Crystal, Space group, System, Method, Remark, Computed bandgap energy [eV], experimental value
Ba1 P2 Pd1, Cmcm, -, WC, -, 0.0, -
Al1 Ni5, P4/mmm, -, DFT-HSE06, doubtful: the cell isn't fully relaxed, 0.0, -
La, P63/m, -, DFT-HSE06, -, 0.0, "La (Fm-3m): band gap = 0 eV (a metal, no gap)"
Hf5MoNi4, P4/mmm, on the lattice of Hf5MoRu4, DFT-HSE06, -, 0.0, -
CaTaNbIr3, I4/mmm, -, vdW-DF-cx, -, 0.0, -
MgZn7S7Se, P3m1, -, B3PW91, -, 3.3, -
C10H6Cl2AuI4N2, P-1, under biaxial strain of -2% in the (001) plane, HSE06+D3(BJ), -, 0.0, -
B4 In3 O12 Y1, R32, external pressure of 16 GPa, evGW@r2SCAN, -, 7.1, -
2H-niobium disulfide, -, "uniaxially strained by +1.5% along [1-100], zero transverse strain", rev-vdW-DF2, -, 0.0, "unstrained NbS2 (P63/mmc): band gap = 0 eV (a metal, no gap)"
Bi1 Cl6 Rb1, R-3m, -, GW (G0W0@HSE06), -, 3.5, -
Pb1 S2 Se2 W1, P3m1, -, DFT (LDA), -, 0.0, -
C10H10Cl4N2Pt, C2/m, at 3 GPa, HSE06+D3(BJ), -, 2.1, -